Task: estimate the mBJ result for ordered CdPb2Se1.5S1.5 (P1) (at the lattice parameters of Cd2Hg4Se3S3).
Answer: calculated band gap 1.85 eV

Task: estimate the LDA+U result for C10H10FeN4O10 (P-1).
Answer: calculated band gap 0.84 eV

Q: What does HSE06 hybrid DFT give for Cu5Ge (R32) (uniaxial strain ε = +1.5% along [11-20])?
A: The calculated band gap is 0.00 eV.

Q: What does DD-RSH-CAM+SOC give for C4Se6 (P21/c)?
A: The calculated band gap is 2.14 eV.

Q: What does HSE06 hybrid DFT give for SrSc2S3O (Cmc21) (+2.25% biaxial strain in (001), no Poisson relaxation)?
A: The calculated band gap is 2.28 eV.

Q: What does evGW0@r²SCAN give for AgNCO (Pm)?
A: The calculated band gap is 3.46 eV.

Task: estimate the r2SCAN meta-GGA result for rhombohedral perovskite KNbO3 (-2% isotropic strain within the (10-10) plane).
Answer: calculated band gap 2.19 eV

Q: What does PBE0 give for B5AlN4P2 (R3)?
A: The calculated band gap is 4.01 eV.

Task: estimate the GGA-PBEsol result for RuRhCo4 (C2/m).
Answer: calculated band gap 0.00 eV

Q: What does AM05 give for antifluorite K2O?
A: The calculated band gap is 1.94 eV.

Task: estimate the HSE06+D3(BJ) result for In3Se4 (R-3m) (-3.6% uniaxial deformation along [1-100], cell otherwise fixed).
Answer: calculated band gap 0.00 eV
In the lab, In3Se4 (phase not stated) shows an optical gap of 0.55 eV (approximate, self-doped n-type).

Task: estimate the HSE06 hybrid DFT result for SrHgGeSe4 (Ama2) (at a pressure of 1 GPa).
Answer: calculated band gap 2.03 eV
Experiment gives SrHgGeSe4 (Ama2) at ambient pressure an optical gap of 2.42 eV (at an unstated temperature).

Task: estimate the HSE06 hybrid DFT result for CuAgCdGeSe2Te2 (P1) (+2% uniaxial deformation along [010], cell otherwise fixed).
Answer: calculated band gap 0.60 eV

Task: estimate the HSE06 hybrid DFT result for SnGe12Si (R3m) (at a pressure of 2 GPa).
Answer: calculated band gap 0.30 eV

Q: What does HSE06 hybrid DFT give for Zr5Ga2C3 (R-3m)?
A: The calculated band gap is 0.00 eV.

Q: What does HSEsol give for Cd7BeS6Se2 (P3m1)?
A: The calculated band gap is 1.53 eV.

Q: What does HSE06 hybrid DFT give for AgNaIn2Te4 (Fmm2)?
A: The calculated band gap is 1.08 eV.

Q: What does HSE06 hybrid DFT give for RhNi2Cu2Al5 (P4mm) (+1% isotropic strain within the (001) plane)?
A: The calculated band gap is 0.00 eV.

Q: What does GGA-PBEsol give for Ni3GeSe4 (Pc)?
A: The calculated band gap is 0.00 eV.

Q: What does SG4 give for Pb5SnSe6 (P-3m1) (uniaxial strain ε = +2% along [0001])?
A: The calculated band gap is 0.00 eV.

Q: What does r2SCAN meta-GGA give for VPt3Zn2 (P4/mmm) (+1.6% biaxial strain in (001), no Poisson relaxation)?
A: The calculated band gap is 0.00 eV.

Q: What does r²SCAN+D3(BJ) give for Mo3S2Te4 (P3m1)?
A: The calculated band gap is 0.00 eV.

Task: estimate the GW (G0W0@HSE06) result for monoclinic Bi2O3 (uniaxial strain ε = -2% along [100]).
Answer: calculated band gap 3.56 eV
In the lab, unstrained Bi2O3 (α, monoclinic, P21/c) shows a band gap of 2.8 eV.

Task: estimate the HSE06+D3(BJ) result for C14H14N4O6 (P-1).
Answer: calculated band gap 3.49 eV